WC run on MgRh2Ga (Fm-3m) finished: average volume per atom = 13.9 Å^3/atom
r2SCAN run on Sr2RuAlO6 (Fm-3m), +0.5% biaxial strain in the (001) plane (remark: not the ground state) finished: minimum optical phonon frequency ω_min at the Γ point (imaginary modes negative) = -33.41 cm-1
rSCAN run on GaAlNP (P3m1), -1.5% uniaxial strain along [11-20] finished: total energy per atom referenced to zero strain = 1.853 meV per atom, uniaxial stress (tension positive) = -2.688 GPa
DD-r2SCANH run on MgZnGa4O8 (F-43m) finished: calculated electronic band gap = 5.87 eV; vs experiment: Zn0.5Mg0.5Ga2O4 (alloy, spinel, Fd-3m): optical gap 4.75 eV (single crystal, 298 K, direct, from α² extrapolation, optical absorption)
r2SCAN run on Ag4AuSn (C2), -3.6% uniaxial strain along [001], other dimensions held finished: minimum optical phonon frequency ω_min at the Γ point (imaginary modes negative) = 65.33 cm-1
r2SCAN run on Ga6N2P3As (P3m1) finished: average volume per atom = 17.6 Å^3/atom
r2SCAN run on Bi6WO12 (R-3), +3% shear strain between [1-100] and [11-20] (remark: without LO-TO splitting) finished: maximum zone-center phonon frequency (no LO-TO splitting) = 814 cm-1
HSE06 run on Ag2WS4 (I-42m), +3% uniaxial strain along [100] finished: calculated minimum direct band gap = 2.435 eV
GFN1-xTB (tight binding) run on ordered Sn0.7Si0.3 (R3m) finished: incompressibility = 61 GPa
PBEsol run on Ge3P4 (Fd-3m) finished: average volume per atom = 19.1 Å^3/atom
r2SCAN run on Ba3Sc2Cu2O5S2 (I4/mmm), -2.25% uniaxial strain along [001] finished: minimum optical phonon frequency ω_min at the Γ point (imaginary modes negative) = 43.81 cm-1, orientationally averaged electronic relative permittivity εr,∞ = 5.377, directionally averaged long-wavelength refractive index = 2.319
LDA run on CuCNS (P63mc) finished: calculated electronic band gap = 2.20 eV; vs experiment: band gap 3.6 eV
PBEsol run on Zr2InC (R3m) finished: formation energy = -0.77 eV per atom
rSCAN run on HfAlSi (P3212) finished: average volume per atom = 17.2 Å^3/atom
HSE06 run on hcp Fe (P63/mmc), +1.5% biaxial strain in the (11-20) plane, other dimensions held finished: average DOS within approximately ±0.2 eV of the Fermi level = 0.831 states/eV per atom, mean Fermi speed = 5.212 10⁵ m/s, total energy per atom referenced to zero strain = 10.24 meV per atom, half-trace of the in-plane stress tensor (compression negative) = 11.51 GPa
PET-OMAD-S (machine-learned potential) run on ordered Sc0.6In0.4N (R-3m) finished: average volume per atom = 11.7 Å^3/atom
PBEsol run on Ag2ZnGeTe2Se2 (P1) finished: incompressibility = 52 GPa
rVV10 run on Bi3AlS6 (R3m) finished: calculated minimum direct band gap = 0.834 eV
mBEEF run on LiPd2H (Fd-3m) finished: formation energy = -0.17 eV per atom
PET-OMAD-S (machine-learned potential) run on lithium aluminum disulfide (LiAlS2) (P-3m1) finished: incompressibility = 64 GPa
r2SCAN run on La4Hg3Ga (R-3m) finished: formation energy = -0.58 eV per atom
HSE06+D3 run on CS14 (R-3m), at 3 GPa finished: calculated minimum direct band gap = 3.409 eV
r2SCAN run on AgHg2GaTe4 (I-42m), +1.2% biaxial strain in the (001) plane finished: out-of-plane strain normal to (001) = -1.668 %
PET-MAD-S 1.6 (machine-learned potential) run on Cs4Sn3PbSb4 (P3m1) finished: average volume per atom = 42.1 Å^3/atom
optB86b-vdW run on Zr3Si3N8 (R-3m) finished: formation energy = -1.15 eV per atom
HSE06 run on KLaPo2 (P63/mmc) finished: calculated minimum direct band gap = 2.469 eV, hole effective mass (harmonic mean over directions) = 0.433 m0
GW (G₀W₀@PBE) run on CaSiSeO6 (P312), on the lattice of CaGeSeO6 finished: calculated electronic band gap = 5.02 eV
PET-OMat-S (machine-learned potential) run on Sn2GePb5 (P3m1) (remark: without LO-TO splitting) finished: maximum zone-center phonon frequency (no LO-TO splitting) = 154 cm-1
PBEsol run on CaAs2S3O (Cm) finished: me* = 0.44 m0
MACE-MPA-0 (machine-learned potential) run on Ti4Cr4CN3 (I4mm) finished: formation energy = -1.02 eV per atom
r2SCAN+D4 run on Li2CsI3 (P-4m2), at 4 GPa finished: minimum optical phonon frequency ω_min at the Γ point (imaginary modes negative) = 36.78 cm-1, orientationally averaged electronic relative permittivity εr,∞ = 3.476, directionally averaged long-wavelength refractive index = 1.865, Δn (ne − no) = 0.002
PBEsol run on TaV2C2 (R-3m) (remark: without LO-TO splitting) finished: maximum zone-center phonon frequency (no LO-TO splitting) = 651 cm-1